First-principles data

trigonal Zn₂SSe in P3m1, under biaxial strain of -3% in the (0001) plane by Stillinger-Weber (force field) => mean atomic volume 20.7 Å³ per atom
tetragonal KNa₂SbBr₆ in P4/m by PBE+D3(BJ) => formation energy -1.28 eV per atom
orthorhombic Sn₃Sb in Pmmm by LDA => bulk modulus 59 GPa
Ru3Co2Ga5 in R-3m, +3% biaxial strain in the (0001) plane, other dimensions held by GGA-PBE => strain energy 28.45 meV per atom, mean in-plane stress (negative in compression) 11.31 GPa
trigonal YSc₂N₃ in P3̄m1 by PET-OMat-S+D3(BJ) (machine-learned potential) => mean atomic volume 12.3 Å³ per atom
tetragonal SrGa₄ in I4/mmm by r²SCAN => theoretical band-gap energy 0.00 eV
tetragonal MgPbF₆ in P4/mmm, at p = 4.5 GPa by MACE-MPA-0 (machine-learned potential) => mean atomic volume 17.5 Å³ per atom; vs observed: MgPbF6 (R-3) at ambient pressure: volume 13.88 Å³/atom (diffraction)
27R-SiC in R3m, uniaxial ε_[112̄0] = +1.6%, ε⊥ = 0 by GFN1-xTB (tight binding) => theoretical band-gap energy 2.26 eV; vs observed: unstrained SiC (4H): band gap 3.2 eV (approximate value)